compound & symmetry & case & theory & remark & maximum zone-center phonon frequency (no LO-TO splitting) [cm-1] & experimental value \\
\hline
MgBi4O8 & P-1 & - & HSE & without LO-TO splitting & 590 & - \\
In$_4$BiSb$_2$Se & I-42m, tetragonal & -1% equibiaxial strain in (100) & r²SCAN & without LO-TO splitting & 168 & - \\
KGdTe$_2$ & R-3m, rhombohedral & uniaxial strain ∥ [0001]: +0.8% & r²SCAN & without LO-TO splitting & 147 & - \\
L12 VPd$_3$ & - & - & GGA-PBEsol & without LO-TO splitting & 222 & - \\
CaAg$_3$Ga$_2$ & Cmmm, orthorhombic & +2% equibiaxial strain in (001) & MACE-MPA-0 (machine-learned potential) & without LO-TO splitting & 177 & - \\
Cd$_6$MgTe$_7$ & R3m, rhombohedral & - & PET-OMat-S (machine-learned potential) & without LO-TO splitting & 254 & - \\
RuCuBi$_2$O$_6$ & R3, rhombohedral & at a pressure of 4 GPa & PET-OMat-S (machine-learned potential) & not the ground state; without LO-TO splitting & 582 & - \\
RbAlPH & P6$_3$mc, hexagonal & - & rev-vdW-DF2 & without LO-TO splitting & 1656 & - \\
stannite CZSiS & - & - & r²SCAN & without LO-TO splitting & 501 & - \\
Rb2Cs2OBr2 & I4/mmm & - & GGA-PBEsol & without LO-TO splitting & 232 & - \\
LiGeAs & R-3m & on the lattice of LiSnAs & rVV10 & without LO-TO splitting & 273 & - \\
AlMo$_7$ & P4/mmm, tetragonal & - & GGA-PBEsol & without LO-TO splitting & 325 & - \\
Ti$_6$HfAl & P-6m2, hexagonal & +1% equibiaxial strain in (0001) & r²SCAN & without LO-TO splitting & 276 & - \\
CuAsN$_2$ & I-42d, tetragonal & - & GAM & without LO-TO splitting & 769 & - \\
NaInS$_2$ & R3m, rhombohedral & - & GGA-PBEsol & without LO-TO splitting & 285 & NaInS2 (rhombohedral layered, R-3m): highest zone-centre phonon = 293 cm⁻¹ (film, 300 K, Raman) \\
W$_4$Mo & Fmmm, orthorhombic & - & GGA-PBEsol & without LO-TO splitting & 242 & - \\